DFT results

- BaSrTi2O6 [P4/mmm], on the lattice of BaSrHf2O6: r²SCAN (remark: doubtful) reciprocal of the direction-averaged inverse hole effective mass 1.274 m₀
- Pb2ZrSnSe6 [Cm], +0.75% shear strain between [100] and [010]: GGA-PBE reciprocal of the direction-averaged inverse hole effective mass 1.069 m₀
- marcasite-type RuP$_2$ [Pnnm]: GGA-PBE (remark: doubtful) reciprocal of the direction-averaged inverse hole effective mass 0.331 m₀
- wolframite NiWO$_4$, biaxially strained by +1.5% in the (001) plane, cell otherwise fixed: r²SCAN reciprocal of the direction-averaged inverse hole effective mass 2.366 m₀, largest local magnetic moment (spin contribution) 1.680 μ_B, total energy per atom referenced to zero strain 5.104 meV per atom, avg. in-plane stress (+ = tension) 5.387 GPa; vs lab value: NiWO4 (P2/c): ordered moment = 2.25 μB (for Ni, by neutron diffraction, on a single crystal)
- GaB$_5$N$_6$ [P$\bar{6}$2m]: revTPSS reciprocal of the direction-averaged inverse hole effective mass 0.907 m₀
- HgBr$_2$, freestanding sheet: DFT-LDA (remark: doubtful) reciprocal of the direction-averaged inverse hole effective mass 1.081 m₀
- In$_2$B$_3$N$_5$ [Fmm2], at 0.5 GPa: vdW-DF-cx (remark: doubtful) reciprocal of the direction-averaged inverse hole effective mass 1.062 m₀
- Na2CO3 [C2/m], +2% biaxial strain in the (010) plane: GGA-PBE (remark: doubtful) reciprocal of the direction-averaged inverse hole effective mass 3.073 m₀
- Pb2ZrTiO6 [Pmm2]: GGA-PBEsol (remark: doubtful) reciprocal of the direction-averaged inverse hole effective mass 0.516 m₀
- Cd$_7$S$_6$Se [R3m], biaxially strained by -1.5% in the (0001) plane, cell otherwise fixed: PW91 reciprocal of the direction-averaged inverse hole effective mass 0.389 m₀, total energy per atom referenced to zero strain 4.670 meV per atom, avg. in-plane stress (+ = tension) -1.951 GPa
- Hf$_2$GeSiO$_8$ [I$\bar{4}$], (110)-plane biaxial strain: -1.2%: GGA-PBEsol (remark: doubtful) reciprocal of the direction-averaged inverse hole effective mass 1.429 m₀
- BiOBr [Pnma]: GGA-PBEsol reciprocal of the direction-averaged inverse hole effective mass 1.058 m₀
- Sc$_2$GeSiO$_7$ [Cm]: vdW-DF-cx (remark: doubtful) reciprocal of the direction-averaged inverse hole effective mass 2.801 m₀
- Be3ZnO3Se [Pm]: GGA-PBE (remark: doubtful) reciprocal of the direction-averaged inverse hole effective mass 0.432 m₀
- Mg5S3Se2 [R3m]: GGA-PBEsol reciprocal of the direction-averaged inverse hole effective mass 0.715 m₀
- HfZrGe$_2$O$_8$ [C2/m], +1.5% strain along the [010] axis, no transverse cell relaxation: GGA-PBE reciprocal of the direction-averaged inverse hole effective mass 1.749 m₀, total energy per atom referenced to zero strain 3.059 meV per atom, longitudinal stress in uniaxial tension (+) or compression (−) 6.148 GPa
- CsPbI$_3$ [Pm$\bar{3}$m], at the lattice parameters of CsPbBr$_3$: LDA (VWN) reciprocal of the direction-averaged inverse hole effective mass 0.035 m₀
- Mg$_3$SeTe$_2$ [Imm2]: r²SCAN reciprocal of the direction-averaged inverse hole effective mass 0.765 m₀
- LiH$_2$OCl [Cmcm], biaxially strained by +1.5% in the (100) plane, cell otherwise fixed: PBE+D3 (remark: doubtful) reciprocal of the direction-averaged inverse hole effective mass 1.773 m₀
- Be$_3$CaO$_4$ [I$\bar{4}$2m]: GGA-PBE (remark: doubtful) reciprocal of the direction-averaged inverse hole effective mass 3.833 m₀
- Cs$_2$Sn$_2$Cl$_3$Br$_3$ [Pmm2], (001)-plane biaxial strain: -1.2%: GGA-PBEsol (remark: doubtful: the gap is so narrow that the bands may be inverted) reciprocal of the direction-averaged inverse hole effective mass 0.035 m₀
- K$_2$MgHfO$_4$ [C2/m], uniaxial strain ∥ [001]: +1%: GGA-PBEsol reciprocal of the direction-averaged inverse hole effective mass 2.019 m₀, total energy per atom referenced to zero strain 0.560 meV per atom, longitudinal stress in uniaxial tension (+) or compression (−) 1.519 GPa
- MgZn$_5$O$_6$ [P$\bar{3}$m1]: GGA-PBE reciprocal of the direction-averaged inverse hole effective mass 1.131 m₀
- Ga$_4$Al$_2$P$_3$As$_3$ [P3m1], uniaxial strain ∥ [11$\bar{2}$0]: -0.5%: DFT-LDA reciprocal of the direction-averaged inverse hole effective mass 0.207 m₀
- CsRbPtI$_6$ [F$\bar{4}$3m], (111)-plane biaxial strain: -2.4%: r²SCAN (remark: doubtful) reciprocal of the direction-averaged inverse hole effective mass 0.842 m₀
- MgZn3O4 [Amm2], -1.2% biaxial strain in the (010) plane: PBE+D3(BJ) reciprocal of the direction-averaged inverse hole effective mass 0.671 m₀, total energy per atom referenced to zero strain 2.329 meV per atom, avg. in-plane stress (+ = tension) -2.361 GPa
- MgZrS3 [P1]: mBJ reciprocal of the direction-averaged inverse hole effective mass 1.466 m₀
- Be$_3$ZnO$_4$ [Amm2], uniaxial strain ∥ [010]: +1.5%: GGA-PBEsol reciprocal of the direction-averaged inverse hole effective mass 1.297 m₀
- ordered Ga$_{0.5}$Al$_{0.5}$P [R3m], uniaxial strain ∥ [1$\bar{1}$00]: +1.5%: GGA-PBE reciprocal of the direction-averaged inverse hole effective mass 0.269 m₀, total energy per atom referenced to zero strain 1.799 meV per atom, longitudinal stress in uniaxial tension (+) or compression (−) 1.915 GPa
- 2H-WS$_2$ [P6$_3$/mmc], biaxially strained by +3% in the (0001) plane, cell otherwise fixed: rVV10 reciprocal of the direction-averaged inverse hole effective mass 0.617 m₀, total energy per atom referenced to zero strain 27.45 meV per atom, avg. in-plane stress (+ = tension) 7.420 GPa; vs lab value: WS2 (single layer, P63/mmc): hole mass = 0.4 m_e (monolayer, film, 110 K, ARPES)
- AlTaO$_4$ [Cmc2$_1$], biaxially strained by +2.25% in the (001) plane, cell otherwise fixed: GGA-PBE (remark: doubtful) reciprocal of the direction-averaged inverse hole effective mass 1.193 m₀
- LiNbO$_3$ [C2/m], uniaxial strain ∥ [010]: -0.8%: GGA-PBEsol (remark: doubtful) reciprocal of the direction-averaged inverse hole effective mass 1.490 m₀